First-principles data

[r²SCAN] Co₄GeSi₃ in R3, at a pressure of 4.5 GPa: cell volume per atom = 10.8 Å^3/atom
[GGA-PBEsol] AgMn4O8 in R-3m, +2.4% uniaxial strain along [11-20]: cell volume per atom = 12.2 Å^3/atom
[PET-OMAD-S (machine-learned potential)] tungsten trisulphide in Pm3̄m: cell volume per atom = 25.0 Å^3/atom
[r²SCAN] Al₂GaInN₄ in P3m1: cell volume per atom = 11.9 Å^3/atom
[PET-OMAD-S (machine-learned potential)] α-AuTi3 in Pm-3m: cell volume per atom = 16.2 Å^3/atom; vs lab value: volume = 17.83 Å³/atom (diffraction)
[GGA-PBEsol] β-Cu2P2O7 in C2/m (remark: not the ground state): cell volume per atom = 11.1 Å^3/atom; vs lab value: volume = 10.91 Å³/atom (diffraction)
[PET-OMat-S (machine-learned potential)] AlCuNI in R3m: cell volume per atom = 18.7 Å^3/atom
[PBE+U] CsMgVF6 in Imma: cell volume per atom = 16.3 Å^3/atom
[PBE+D3(BJ)] BiSbTe₃ in R3m: cell volume per atom = 32.5 Å^3/atom
[PBE+D3(BJ)] PtTe2 in P-3m1, -1% biaxial strain in the (10-10) plane: cell volume per atom = 23.9 Å^3/atom; vs lab value: unstrained PtTe2 (P-3m1): volume = 24.43 Å³/atom (diffraction)
[EAM (force field)] Co₂Ta in Fd3̄m, under biaxial strain of -0.5% in the (111) plane: cell volume per atom = 13.0 Å^3/atom; vs lab value: unstrained Co2Ta (Fd-3m): volume = 12.59 Å³/atom (diffraction)
[MACE-MPA-0 (machine-learned potential)] chromic oxide in R3̄c, under biaxial strain of -1% in the (101̄0) plane: cell volume per atom = 10.1 Å^3/atom; vs lab value: unstrained Cr2O3 (R-3c): volume = 9.64 Å³/atom (diffraction)
[MACE-MPA-0 (machine-learned potential)] tin monocarbide in P6₃mc, starting from the P63mc structure: cell volume per atom = 16.1 Å^3/atom
[EAM (force field)] B2 CoFe in Pm-3m: cell volume per atom = 11.4 Å^3/atom; vs lab value: volume = 11.66 Å³/atom (diffraction)
[GGA-PBEsol] Mg2CdZn3O6 in Cm, -0.5% biaxial strain in the (001) plane: cell volume per atom = 12.4 Å^3/atom
[PET-OMat-S (machine-learned potential)] GaInAg₂Te₄ in Ama2: cell volume per atom = 33.7 Å^3/atom
[GGA-PBE] GaScN₂ in R3̄m, under biaxial strain of +0.5% in the (0001) plane: cell volume per atom = 10.7 Å^3/atom
[PET-OMAD-S (machine-learned potential)] Au₅Ag₉ in P3m1: cell volume per atom = 16.7 Å^3/atom
[PW91] AlBiO₃ in R3m, uniaxial [112̄0] strain of +1.5%: cell volume per atom = 11.6 Å^3/atom
[non-SCC DFTB (tight binding)] alpha-cristobalite SiO2 in P43212, +2% uniaxial strain along [110]: cell volume per atom = 13.8 Å^3/atom; vs lab value: unstrained SiO2 (P41212): volume = 14.36 Å³/atom (301 K, diffraction)
[PET-OMAD-S+D3(BJ) (machine-learned potential)] Al2SeS in P-6m2, -2.4% biaxial strain in the (0001) plane: cell volume per atom = 21.0 Å^3/atom
[PET-OMat-S+D3(BJ) (machine-learned potential)] GaIn₃Se₃S in P3m1, under biaxial strain of -0.8% in the (0001) plane: cell volume per atom = 27.0 Å^3/atom
[GGA-PBEsol] PdBi in P6₃/mmc: cell volume per atom = 22.5 Å^3/atom; vs lab value: volume = 22.04 Å³/atom (diffraction)
[CHGNet 0.3.0 (machine-learned potential)] L12 Cu₃Au in Pm3̄m, uniaxial [001] strain of +2%: cell volume per atom = 13.5 Å^3/atom; vs lab value: unstrained Cu3Au (Pm-3m): volume = 13.08 Å³/atom (diffraction)
[MACE-MPA-0 (machine-learned potential)] AlBSb2 in P-4m2: cell volume per atom = 23.8 Å^3/atom
[SevenNet-0 (machine-learned potential)] Sn₂ZnCdO₆ in R3, under biaxial strain of -0.5% in the (0001) plane: cell volume per atom = 12.7 Å^3/atom
[PBE+D3(BJ)] ZnHgSTe in P3m1: cell volume per atom = 26.9 Å^3/atom
[SevenNet-0 (machine-learned potential)] NiPdAs in P-62m: cell volume per atom = 14.1 Å^3/atom
[GGA-PBEsol] GeSn₆C in Pm: cell volume per atom = 27.7 Å^3/atom
[PET-OMat-S (machine-learned potential)] Pd₂GeSi in P4/mmm, at a pressure of 8 GPa: cell volume per atom = 14.4 Å^3/atom
[PET-OMat-S (machine-learned potential)] FeNi₃ in I4/mmm: cell volume per atom = 11.0 Å^3/atom; vs lab value: FeNi3 (Pm-3m): volume = 11.14 Å³/atom (diffraction)
[PET-MAD-S 1.6 (machine-learned potential)] SnPb₂S₂Se in Imm2, uniaxial [100] strain of +2%: cell volume per atom = 27.2 Å^3/atom